Calculations on epsilon-indium monoselenide (P-6m2, No. 187) with r²SCANh yield a calculated direct band gap of 1.294 eV. As measured, it has a band gap of 1.31 eV (4 K, near-band-edge photoluminescence peak).